Simulation summary

Compound	Space group	System	Method	Remark	Result	experiment
InBP2	P3m1	-	WC	-	density of states within about 0.2 eV of the Fermi energy 0.141 states/eV per atom	-
LiHgSnSb2	P-4m2	-	SCAN	-	density of states within about 0.2 eV of the Fermi energy 0.306 states/eV per atom	-
CaMoO2S	P4/mmm	-	WC	-	density of states within about 0.2 eV of the Fermi energy 0.473 states/eV per atom	-
Nb2CoInS2	Pm	(001) biaxial strain, ε = +1.5%	GGA-PBE	-	density of states within about 0.2 eV of the Fermi energy 0.521 states/eV per atom; elastic strain energy 4.287 meV per atom; avg. in-plane stress (+ = tension) 2.893 GPa	-
Zr2VRu3Si3	Amm2	uniaxial strain ε = +4.5% along [001]	GGA-PBEsol	-	density of states within about 0.2 eV of the Fermi energy 0.723 states/eV per atom; electron spin polarization in an energy window around EF 2.08 %; elastic strain energy 20.71 meV per atom; uniaxial stress (tension positive) 9.750 GPa	-
inverse Heusler Fe2NiSi	-	under an applied pressure of 10 GPa	DFT-LDA	-	density of states within about 0.2 eV of the Fermi energy 1.133 states/eV per atom; average band velocity magnitude at EF 2.411 10⁵ m/s; electron spin polarization in an energy window around EF -47.28 %; maximum local spin moment 2.221 Bohr magnetons	-
Sn2PbSi	P-4m2	constrained to the Sn2GeSi lattice	GGA-PBE	doubtful	density of states within about 0.2 eV of the Fermi energy 0.071 states/eV per atom	-
AsNbS4	P-6m2	constrained to the SbNbS4 lattice	r²SCAN+rVV10	-	density of states within about 0.2 eV of the Fermi energy 0.764 states/eV per atom	-
hcp Cu	P63/mmc	-0.8% biaxial strain in the (0001) plane	GGA-PBEsol	-	density of states within about 0.2 eV of the Fermi energy 0.322 states/eV per atom; average band velocity magnitude at EF 10.05 10⁵ m/s; elastic strain energy 1.790 meV per atom; avg. in-plane stress (+ = tension) -2.667 GPa	-
B2 TiRh	-	-	SCAN	-	density of states within about 0.2 eV of the Fermi energy 1.375 states/eV per atom; average band velocity magnitude at EF 3.577 10⁵ m/s	-
WZr4C5	R-3m	on the lattice of WTi4C5	GGA-PBE	-	density of states within about 0.2 eV of the Fermi energy 0.253 states/eV per atom	-
TaW6Mo	R-3m	applied [0001]–[1-100] shear of +4.5%	rev-vdW-DF2	-	density of states within about 0.2 eV of the Fermi energy 0.407 states/eV per atom	-
Sn2BiTaO6	P4/mmm	constrained to the Pb2BiTaO6 lattice	GGA-PBEsol	-	density of states within about 0.2 eV of the Fermi energy 0.236 states/eV per atom	-
ordered Sn0.25Ge0.75	R3m	applied [0001]–[1-100] shear of +4.5%	r2SCAN meta-GGA	-	density of states within about 0.2 eV of the Fermi energy 0.040 states/eV per atom; elastic strain energy 6.061 meV per atom; shearing stress (τ) 1.638 GPa	-
AlCo6InN2	P4/mmm	-	GGA-PBEsol	-	density of states within about 0.2 eV of the Fermi energy 0.757 states/eV per atom; electron spin polarization in an energy window around EF -18.99 %; maximum local spin moment 0.770 Bohr magnetons	-
InGa3N3Sb	P3m1	(0001) biaxial strain, ε = -0.8%	rVV10	-	density of states within about 0.2 eV of the Fermi energy 0.135 states/eV per atom; elastic strain energy 1.944 meV per atom; avg. in-plane stress (+ = tension) -2.250 GPa	-
PtNi	R-3m	-	rVV10	-	density of states within about 0.2 eV of the Fermi energy 1.370 states/eV per atom; average band velocity magnitude at EF 3.462 10⁵ m/s; electron spin polarization in an energy window around EF -61.35 %; maximum local spin moment 0.778 Bohr magnetons	Ni0.5Pt0.5 (alloy, Fm-3m): ordered moment = 0.28 μB (for Ni, magnetic diffuse neutron scattering)
Cu2PtNi	P3m1	-	PW91	-	density of states within about 0.2 eV of the Fermi energy 0.977 states/eV per atom; average band velocity magnitude at EF 3.239 10⁵ m/s; electron spin polarization in an energy window around EF -53.21 %; maximum local spin moment 0.508 Bohr magnetons	-
Be4TiV	F-43m	-	GGA-PBEsol	-	density of states within about 0.2 eV of the Fermi energy 0.760 states/eV per atom; electron spin polarization in an energy window around EF -45.52 %; maximum local spin moment 1.325 Bohr magnetons	-
Ta2AsP	Imm2	+0.5% biaxial strain in the (001) plane	GGA-PBE	-	density of states within about 0.2 eV of the Fermi energy 0.142 states/eV per atom; elastic strain energy 0.886 meV per atom; avg. in-plane stress (+ = tension) 1.751 GPa	-
TiTaNbC3	I4mm	(001) biaxial strain, ε = -0.8%	r2SCAN meta-GGA	-	density of states within about 0.2 eV of the Fermi energy 0.320 states/eV per atom; elastic strain energy 3.370 meV per atom; avg. in-plane stress (+ = tension) -6.186 GPa	-
Mn3CoGe4	R3	at 4 GPa	GGA-PBEsol	-	density of states within about 0.2 eV of the Fermi energy 0.654 states/eV per atom; electron spin polarization in an energy window around EF -49.88 %; maximum local spin moment 1.940 Bohr magnetons	-
CrMnB8	C2/m	(001) plane strained biaxially by +1.5%, remaining dimensions unchanged	GGA-PBEsol	-	density of states within about 0.2 eV of the Fermi energy 0.182 states/eV per atom; electron spin polarization in an energy window around EF 30.38 %; maximum local spin moment 0.572 Bohr magnetons; elastic strain energy 6.489 meV per atom; avg. in-plane stress (+ = tension) 9.845 GPa	-
LuIn3	Pm-3m	-	GGA-PBEsol	-	density of states within about 0.2 eV of the Fermi energy 0.417 states/eV per atom; arithmetic mean of the Voigt and Reuss shear moduli 28.38 GPa; VRH Young's modulus 74.15 GPa; C11 98.27 GPa; C12 46.50 GPa; C44 30.19 GPa	-